Calculated properties

1. HfTiGe4 (space group Amm2), -1.2% biaxial strain in the (001) plane: r2SCAN longest distance from Ti to its first shell of neighbours 3.014 Å, strain normal to the (001) plane 0.932 %
2. HgTe (space group P3221): rSCAN computed smallest direct gap 1.076 eV [expt.: HgTe (F-43m): band gap 0.0 eV (300 K)]
3. alpha-Ga2O3 (space group R-3c): BLYP volume 10.6 Å³ per atom [expt.: Ga2O3 (C2/m): volume 10.44 Å³/atom (273 K, diffraction)]
4. Ti2Ru3AgAl2 (space group I-4m2): vdW-DF3-opt1 formation energy -0.58 eV per atom
5. NbO2At (space group Cmcm, no. 63): LDA density of states within about 0.2 eV of the Fermi level 0.118 states/eV per atom
6. KCN (space group Pmmn, no. 59): PET-MAD-S 1.6+D3(BJ) (machine-learned potential) formation energy -0.45 eV per atom [expt.: KCN (Fm-3m): formation enthalpy -113 kJ/mol (298 K)]
7. BaMnSn (space group P4/nmm): HSE06 volume 31.8 Å³ per atom
8. SnZnSe3 (space group R-3, no. 148): SevenNet-0 (machine-learned potential) bulk modulus 17 GPa
9. wurtzite BP, under uniaxial strain of -0.8% in the [11-20] direction: r2SCAN mean transverse strain 0.066 %
10. RhAg3 (space group P63/mmc, no. 194): HSE06 computed band gap 0.00 eV
11. IrTi4 (space group I4/m, no. 87): SOGGA formation energy -0.44 eV per atom
12. Zn6Ru (space group Fm-3m, no. 225): HISS density of states within about 0.2 eV of the Fermi level 0.315 states/eV per atom
13. CaCdGa3 (space group I-4m2): PBEsol density of states within about 0.2 eV of the Fermi level 0.211 states/eV per atom, shear modulus (Hill average) 32.72 GPa, Young's modulus (Hill average) 82.57 GPa, elastic constant C11 90.86 GPa, elastic constant C12 39.37 GPa, elastic constant C13 33.39 GPa
14. GeSi5 (space group P3m1, no. 156), 1 GPa: PBEsol lowest optical phonon at the zone centre (negative if imaginary) 82.87 cm⁻¹, mean lattice thermal conductivity at 300 K 59.83 W/(m K), lattice thermal conductivity across the c axis at 300 K 66.44 W/(m K), lattice thermal conductivity along the c axis at 300 K 46.59 W/(m K), mean lattice thermal conductivity at 300 K with a single isotope of each element 66.36 W/(m K)
15. Hg2ZnO3 (space group Cc, no. 9): MACE-MPA-0+D3(BJ) (machine-learned potential) bulk modulus 90 GPa
16. AlYSe3 (space group R3m, no. 160): HSE06+D3 computed band gap 2.06 eV